DFT-r2SCAN predicts that the calcium scandium nickel arsenide Ca2ScNi3As4 [No. 115] has a color coordinate L* of 68, a CIE 1976 a* coordinate of 0.00, a CIELAB b* (+ yellow, − blue) of 0.00 and a C* value in CIELAB color space of 0.00.

DFT-r2SCAN predicts that Ca2Ir2Al intermetallic [No. 71] has a resistivity–mean free path product along the worst axis of 32.6 ×10⁻¹⁶ Ω m².

DFT-r2SCAN gives BeLa3SbS7 [No. 173] a B/G of 1.81, a v_l of 4.27 km s⁻¹, a shear wave velocity of 2.41 km s⁻¹, a v_m of 2.68 km s⁻¹, a Debye characteristic temperature of 276 K and a minimum lattice contribution to the thermal conductivity of 0.61 W/m·K.

DFT-HSE06 gives Al2MnSeS3 [No. 1] a calculated band gap of 3.67 eV.

DFT-r2SCAN predicts that Ti3NiZn2 intermetallic [No. 99] has a D(E_F) of 0.53 per eV per atom.

As measured, VO2 (C2/m) has a band gap of 0.6 eV (give or take 0.1, in a phase that strain holds, at an unstated temperature, by infrared spectroscopy and ellipsometry, on a twinned crystal). GW (G0W0@HSE06) gives VO2(M2) [No. 12] a calculated band gap of 1.75 eV.

DFT-r2SCAN predicts that the silver bismuth aluminum sulfide Ag2BiAlS4 [No. 31] has a modulus of rigidity of 12.6 GPa, a Young modulus of 34.8 GPa, a Poisson's ratio σ of 0.38, a D_calc of 5.04 g/cc, a bulk modulus (K) of 40.7 GPa and an elastic anisotropy index Aᵁ of 1.4.

r2SCAN with spin–orbit coupling predicts that AgLiS4O14 [No. 2] has a spin splitting ΔE_VB of 0.00 meV, a valence-band linear Rashba/Dresselhaus spin-splitting coefficient of 0.00 eV Å, a conduction-band spin splitting Δ_c of 0.00 meV and a SOC-induced spin-splitting parameter α (conduction band) of 0.00 eV Å.

In experiments on ZnSe (F-43m), the shear modulus is 29.1 GPa and the Young's modulus is 67.2 GPa (polycrystal, 298 K, chemical vapour deposited). In experiments on ZnSe (cubic, F-43m), the density is 5.262 g/cm³ (single crystal, 298 K). In experiments on ZnSe (zinc blende, F-43m), the Poisson's ratio is 0.28. In experiments on ZnSe (zincblende, F-43m), the bulk modulus is 62 GPa (ultrasonic). DFT-r2SCAN gives the zinc selenide ZnSe [No. 186] a modulus of rigidity of 30.0 GPa, a Young modulus of 78.1 GPa, a Poisson's ratio σ of 0.30, a D_calc of 5.27 g/cc, a bulk modulus (K) of 65.2 GPa and an elastic anisotropy index Aᵁ of 0.17.

DFT-r2SCAN gives LaCr2Al20 intermetallic [No. 227] a D(E_F) of 0.44 per eV per atom.

DFT-r2SCAN predicts that Ti6AuGa5 intermetallic [No. 71] has a calculated band gap in the presence of spin-orbit coupling of 0.00 eV.

r2SCAN+U gives Co2Te3O10Se [No. 62] a cell volume per atom of 14.5 A^3/atom.

DFT-r2SCAN predicts that Hf2Rh3Al intermetallic [No. 164] has a position of the reflectivity dip of 520 nm and a reflectivity at the bottom of the spectral dip of 38 %.

r2SCAN+rVV10 gives the potassium thallium tungsten selenide KTlWSe4 [No. 11] a cell volume per atom of 31.0 A^3/atom.

r2SCAN+rVV10 shifted to the HSE06 gap gives CH4MoN2O4 [P2/c] an energy at which direct absorption first reaches 1 per micrometre of 4.42 eV, a calculated onset energy in excess of the band gap E_g of 0.18 eV, an energy at which direct absorption first reaches 10 per micrometre of 5.07 eV, a direct-transition absorption coefficient α(589 nm) of 0.00 per μm and an ideal solar cell efficiency for a 0.5 μm thick absorber with direct absorption only of 0.0 %.

DFT-r2SCAN gives the cerium platinum silicide CePt2Si2 [No. 129] a Drude plasma frequency of 3.48 eV, a Fermi velocity v_F (rms) of 3.74 ×10⁵ m/s, a λ × ρ_0 of 17.2 ×10⁻¹⁶ Ω m², a min. plasma freq. of 2.42 eV, a largest principal plasma frequency of 3.90 eV and a resistivity × MFP along the best axis of 14.4 ×10⁻¹⁶ Ω m².

DFT-r2SCAN predicts that Cu3AuAl2 intermetallic [No. 12] has a Cu 3d contribution to N(E_F) in states per eV per Cu atom of 0.073, an Au 5d contribution to N(E_F) in states per eV per Au atom of 0.061 and an Al 3p contribution to N(E_F) in states per eV per Al atom of 0.26.

DFT-r2SCAN predicts that Hf4NiZn3 intermetallic [No. 123] has a bulk modulus of 130 GPa.

DFT-r2SCAN predicts that Nb2V2CoNi intermetallic [No. 38] has a nearest-neighbour V–Co distance of 2.33 Å, a minimum Ni–Ni interatomic distance of 2.40 Å, a minimum V–V interatomic distance of 2.40 Å and a nearest-neighbour Nb–Ni distance of 2.74 Å.

r2SCAN+rVV10 predicts that AuNb2S6 [C2/m] (remark: metallic, and in good metals electrons carry most of the heat) has a B/G of 1.77, a v_l of 3.92 km s⁻¹, a shear wave velocity of 2.22 km s⁻¹, a v_m of 2.47 km s⁻¹, a Debye characteristic temperature of 272 K and a minimum lattice contribution to the thermal conductivity of 0.64 W/m·K.

DFT-r2SCAN gives Ga3IrScY2Ge2 [No. 38] a resistivity–mean free path product along the worst axis of 39.3 ×10⁻¹⁶ Ω m².

DFT-r2SCAN predicts that ZrFe4Rh intermetallic [No. 216] has a μ_Zr of -0.47 μ_B, a μ_Fe of 2.72 μ_B and a μ_Rh of 0.94 μ_B.

DFT-r2SCAN predicts that Y2RuRhGa intermetallic [No. 44] has an elastic constant C11 of 178 GPa, an elastic constant C12 of 90.5 GPa, an elastic constant C13 of 110 GPa, an elastic constant C22 of 174 GPa, an elastic constant C23 of 56.0 GPa and an elastic constant C33 of 196 GPa.

DFT-r2SCAN gives NiRhCuSn intermetallic [No. 216] a formation energy from the elements of -0.20 eV atom⁻¹.

DFT-r2SCAN predicts that HfTiNi2 intermetallic [No. 166] has an Im ε_inter at ħω = 3 eV of 13 and an Im ε_inter at ħω = 5 eV of 10.

DFT-r2SCAN predicts that the praseodymium copper silicide PrCuSi [No. 194] has an average QTAIM charge of Pr of 1.58 e, an average QTAIM charge of Cu of -0.55 e and an average QTAIM charge of Si of -1.03 e.

DFT-r2SCAN gives Ti5AgSn3 [P63/mcm] a resistivity–mean free path product along the worst axis of 46.7 ×10⁻¹⁶ Ω m² and a charge-current spin polarization P_j of 1 %.

DFT-r2SCAN predicts that the copper gold silicide CuAuSi [No. 216] has a Drude plasma frequency of 8.92 eV, a Fermi velocity v_F (rms) of 11.7 ×10⁵ m/s and a λ × ρ_0 of 7.33 ×10⁻¹⁶ Ω m².

r2SCAN+rVV10 gives the copper chromium telluride Cu2CrTe4 [No. 121] a DOS at the Fermi level (SOC included) of 0.40 per eV per atom.

r2SCAN+rVV10 predicts that the cesium yttrium zinc selenide CsYZnSe3 [No. 63] has a centre of gravity of the occupied Se 4p states with respect to the top of the valence band of -1.75 eV.

DFT-r2SCAN predicts that Zr6C3O2N [No. 12] has a modulus of rigidity of 141 GPa, a Young modulus of 350 GPa, a Poisson's ratio σ of 0.24, a D_calc of 6.90 g/cc, a bulk modulus (K) of 222 GPa and an elastic anisotropy index Aᵁ of 0.11.

DFT-r2SCAN gives the iron germanide Fe3Ge [No. 59] a minimum Fe–Fe interatomic distance of 2.44 Å and a nearest-neighbour Fe–Ge distance of 2.53 Å.